1. Fe8Pt (I4/mmm), double counting: fixed, kelvin: 600: r2SCAN+DMFT at 600 K with a fixed double counting, paramagnetic paramagnet's gap by DMFT 0.0 eV
2. CuIn2PS2 (Cm): a calculation of effective masses (r2SCAN on HSE06's structure, without spin-orbit coupling) density-of-states mass of the electrons 0.09 mₑ, density-of-states mass of the holes 1.40 mₑ, mean hole mass 0.64 mₑ, electrons' least distance to the next band, among the states near their edge 2.11 eV, electron mass in the lightest direction 0.09 mₑ, electron mass in the heaviest direction 0.12 mₑ
3. BiSc3S6 (P2_1/m): r2SCAN+D4 density 4.29 g/cm³, energy above competing phases 38 meV/atom
4. Th4AlGe(211) surface (I422): RPBE (remark: on the ThAl side of (211), next to Th) barrier to splitting adsorbed N2 in RPBE 0.57 eV, energy of N2's fragments side by side in RPBE -4.57 eV, transition-state energy for splitting N2 in RPBE -2.297 eV
5. Sc7V8MoO32 (C2): r2SCAN shear modulus 47 GPa, Young's modulus 127 GPa
6. vacancy-ordered double perovskite cesium hexachlorotitanate: r2SCAN+rVV10 formation energy -2.24 eV/atom [lab value: formation enthalpy -1797 kJ/mol, or -2.069 eV/atom]
7. Hf2ZrSnN (Cmcm): r2SCAN volume 17.8 Å³/atom
8. Sr3Al8 (Immm), N(i) center: r2SCAN change of the cell's net moment with one N atom added 0.00 μB
9. CuGa2AsSe2 (I-4m2): HSE06 calculated least direct gap 0.94 eV
10. CaY2O4 (Pnma): HSE06 calculated band gap 5.31 eV
11. LiRhAl2 (Fm-3m), (111) surface: r2SCAN surface energy 1.37 J/m2
12. HgTeSe2(10-2) surface (P2_1/c): r2SCAN+rVV10 surface energy 0.30 J/m2
13. suolunite (Ca2Si2O5(OH)2·H2O) (Fdd2): r2SCAN shear modulus 44 GPa, Young's modulus 108 GPa
14. Mn7InN2 (P4/mmm): r2SCAN+rVV10 (remark: the magnetic order is undecided) magnetic moment 0.26 μB/atom
15. zirconium molybdate (C2/m): r2SCAN+rVV10 lowest optical vibration at Γ 81 cm⁻¹, highest vibration at Γ, with the longitudinal shift 992 cm⁻¹, static permittivity across the layers 13.14
16. Y5Si6 (Cmmm): r2SCAN shear modulus 67 GPa, Young's modulus 163 GPa
17. carbon dioxide (Pa-3): r2SCAN+rVV10 volume 13.4 Å³/atom [lab value: volume 14.82 Å³/atom (150 K, diffraction)]
18. Sc2Ni2Si(001) surface (Immm), non-spin-polarized: PBEsol work function 2.53 eV
19. wolframite-type MnMoO4 (P2/c): r2SCAN+U free energy of adsorbed OH 1.21 eV, overpotential of oxygen evolution 0.94 V, free energy of the step from OH to O 2.17 eV, distance from 1.6 eV of the free energy of the step from OH to O 0.57 eV
20. Hf2ZnAl3(02-21) surface (R-3m): r2SCAN surface energy 1.91 J/m2
21. Ba3Au3Zn (C2/m): r2SCAN formation energy -0.69 eV/atom
22. TiIrSi (Pnma): r2SCAN adsorption energy of F by r2SCAN -1.663 eV
23. K2(SeH)Br (P2_1/m): r2SCAN+rVV10 calculated least direct gap 3.49 eV
24. thortveitite-type cadmium pyroarsenate: an optimally tuned hybrid with spin-orbit coupling calculated band gap 4.83 eV
25. ordered Sb2Se2.25S0.75 (P-1), As(Se) center: the study of a defect (r2SCAN+rVV10, along one configuration coordinate) defect's Huang-Rhys factor 19.8, room-temperature width of the acceptor's emission band 0.30 eV
26. NdGa3(BO3)4 (R32), neutral O vacancy, O-rich: HSE06 formation energy 5.78 eV
27. TiMoRe2(331) surface (Fm-3m): r2SCAN+rVV10 work function 4.46 eV
28. beta-silicon nitride, Ag(i) center: r2SCAN, against HSE06's band edges defect's donor level, below the conduction-band bottom 1.31 eV, defect's acceptor level, above the valence-band top 4.65 eV, defect's deepest level, from the nearer band edge 1.31 eV
29. Lu2MnCo2(001) surface (Immm): r2SCAN work function 2.79 eV
30. PZT 40/60 (Pmm2): HSE06 formation energy -2.43 eV/atom
31. L12-ordered Cu3Ag: revTPSS volume 12.7 Å³/atom
32. příbramite (copper antimony diselenide), V(Cu)^× center, Cu-rich conditions: r2SCAN formation energy 0.25 eV